According to hybrid DFT (HSE06), Mg$_4$VO$_5$ (R$\bar{3}$m, no. 166) (temperature: 300) (remark: without scattering by spins) has a largest principal value of the lattice thermal conductivity tensor at 300 K (HSE06, phonon BTE) of 30.04 W/m·K, an isotropic average of κ$_l$ at 300 K in the absence of isotopic disorder (HSE06 Boltzmann transport calculation) of 27.57 W/m·K, a HSE06 lattice thermal conductivity in the a direction at 300 K from the phonon BTE of 30.04 W/m·K, a HSE06 phonon thermal conductivity in the b direction at 300 K from Boltzmann transport theory of 30.04 W/m·K and a κ$_L$ along c at 300 K (HSE06, phonon BTE) of 16.10 W/m·K.
According to r²SCAN+rVV10, the (100) surface of CsDy3Se5 (Pnma) has a surface formation energy of 0.59 J/m2.
At the r²SCAN+rVV10 level, TmRhTe (F$\bar{4}$3m, no. 216) shows a formation energy from the elements of -1.26 eV/atom.
At the hybrid DFT (HSE06) level, CaTa$_3$ON$_5$ (P1, no. 1) shows a calculated energy band gap of 3.00 eV.
At the DFT (r2SCAN) level, ZnSiSe3 (Cm) shows a high-frequency dielectric constant ε$_∞$ (r2SCAN) of 6.75.
According to DFT-PBEsol, the (221) surface of TiW (Fd-3m) has an electron work function of 3.80 eV.
According to MPB, on r²SCAN with the gap of HSE06, GaSiAsSe (R3m, no. 160) has a min. pitch of two adjacent waveguides operating at 1310 nm of 1082 nm.
At the r²SCAN+U level, V$_4$O$_9$ (C2/c, no. 15) shows an atomic volume of 10.0 Å³ per atom. Experimentally, V4O9 (Pnma) has a volume of 11.76 Å³/atom (diffraction).